Computed values

O9Te4 (space group R-3), titanium replacing tellurium (6-fold site), 1 out of 8 by r²SCAN -> computed widest gap near the Fermi level 2.786 eV, computed gap between filled and empty levels 0.000 eV
Ge5N8Zr (space group I-4) by GW (G0W0 from r2SCAN) -> computed widest gap near the Fermi level 2.810 eV, computed gap between filled and empty levels 2.810 eV
RbCaBrI2 (space group P21/m), Se substituting for Br, 1 in 6 by HSE06 -> computed widest gap near the Fermi level 2.525 eV, computed gap between filled and empty levels 1.618 eV, net spin moment of the cell 1 μB
scheelite-type barium tungstate (space group I4_1/a) by DD-RSH-CAM -> computed widest gap near the Fermi level 7.922 eV, computed gap between filled and empty levels 7.922 eV
alpha-Ga4GeO8 (space group C2/m) by HSE06 -> computed widest gap near the Fermi level 4.248 eV, computed gap between filled and empty levels 4.248 eV
AuBaScSe3 (space group Cmcm), lead replacing barium, 1 out of 6 by DD-RSH-CAM+SOC -> computed widest gap near the Fermi level 1.306 eV, computed gap between filled and empty levels 1.306 eV
Ba2Se3 (space group I4_1md), arsenic replacing selenium (5-fold site), 1 out of 18 by HSE06 -> computed widest gap near the Fermi level 0.947 eV, computed gap between filled and empty levels 0.947 eV, net spin moment of the cell 1 μB, largest spin moment on one atom 0.329 μB
Hf5N4O6Zr (space group Cm), fluorine replacing oxygen (site 2 of 6), dopant: F, 8.33% by WC -> computed widest gap near the Fermi level 2.898 eV, computed gap between filled and empty levels 0.000 eV
As2BGa (space group Fmm2), neutral arsenic-on-gallium antisite (site 2 of 2), 32-site supercell by PBEsol+D3(BJ) -> computed widest gap near the Fermi level 0.320 eV, computed gap between filled and empty levels 0.320 eV
B2Ba2MgO6 (space group R-3m) by DD-PBE0 -> computed widest gap near the Fermi level 7.910 eV, computed gap between filled and empty levels 7.910 eV
Al2InNP2 (space group Imm2), neutral missing indium atom, 30-site supercell by HSE06 -> computed widest gap near the Fermi level 1.145 eV, computed gap between filled and empty levels 0.511 eV, net spin moment of the cell 1 μB, largest spin moment on one atom 0.351 μB
Sn4GeTe5 (space group C2/m), neutral Sn vacancy (site 2 of 2), 30-atom cell by HSE06 -> computed widest gap near the Fermi level 0.578 eV, computed gap between filled and empty levels 0.000 eV
silica (SiO2) (space group C2/c), niobium replacing silicon (site 1 of 2), 1 out of 18 by r²SCAN -> computed widest gap near the Fermi level 3.840 eV, computed gap between filled and empty levels 1.638 eV; vs experimental value: undoped SiO2 (amorphous, fused silica): band gap = 8.9 eV
ThP2S6 (space group P42/m) by PBEsol0 (remark: doubtful: the step to a band edge, which was taken from another method's bands, may not hold here) -> computed widest gap near the Fermi level 4.332 eV, computed gap between filled and empty levels 4.332 eV
NaIBr2 (space group P63/mmc), Se substituting for Br, 1 in 16 by EV93 -> computed widest gap near the Fermi level 1.216 eV, computed gap between filled and empty levels 0.000 eV
cesium cadmium bromide (CsCdBr3) (space group P6_3/mmc), neutral native cadmium interstitial, 30-site supercell by PBE0-1/3 -> computed widest gap near the Fermi level 4.112 eV, computed gap between filled and empty levels 4.112 eV; vs experimental value: undoped CsCdBr3 (P63/mmc): optical gap = 4.1 eV (experimental value quoted from earlier work)
AlLa3O6 (space group Cmc2_1) by PBEsol -> computed widest gap near the Fermi level 4.164 eV, computed gap between filled and empty levels 4.164 eV
GeBi2Te4 (space group R-3m), P substituting for Bi, 1 in 8 by r²SCAN -> computed widest gap near the Fermi level 0.643 eV, computed gap between filled and empty levels 0.643 eV; vs experimental value: undoped GeBi2Te4 (trigonal, R-3m): band gap = 0.19 eV
CaH4O6Se (space group C2/c), neutral missing oxygen atom (next to 2 H), 24-site supercell by HSE06 -> computed widest gap near the Fermi level 6.568 eV, computed gap between filled and empty levels 6.568 eV
GaMg2MnN4 (space group Pmn2_1), neutral gallium-on-manganese antisite, 32-site supercell by r²SCAN -> computed widest gap near the Fermi level 0.514 eV, computed gap between filled and empty levels 0.000 eV
BaCu2O2 (space group I4_1/amd), cobalt replacing copper, 1 out of 12 by PBEsol (remark: doubtful: it relaxed to a cell whose proportions differ from the given one's by over 8%) -> computed widest gap near the Fermi level 0.430 eV, computed gap between filled and empty levels 0.430 eV
4H-zinc sulfide (space group P6_3mc), tin replacing sulfur (site 1 of 2), 1 out of 16 by HSE06 (remark: doubtful) -> computed widest gap near the Fermi level 0.504 eV, net spin moment of the cell 0.500 μB, largest spin moment on one atom 0.161 μB; vs experimental value: undoped ZnS (4H, P63mc): band gap = 3.85 eV
Mg4S5Te3Zn4 (space group P3m1), neutral zinc-on-tellurium antisite (site 2 of 3), 64-site supercell by HISS -> computed widest gap near the Fermi level 1.110 eV, computed gap between filled and empty levels 1.110 eV
CsKO2 (space group C2/c), barium replacing potassium, 1 out of 8 by HSE06 -> computed widest gap near the Fermi level 2.945 eV, computed gap between filled and empty levels 0.000 eV